With r2SCAN, we obtain for a (1 0 0) slab of Zn4P6N12Se in I-43m, #217 (terminated by 2 N over P4Se, from the bulk band edges) an ionization energy of 7.56 eV.

With r2SCAN, we obtain for monoclinic SrAl2O4 a volume of 13.7 Å³/atom. In experiments on it, the volume is 13.71 Å³/atom (diffraction).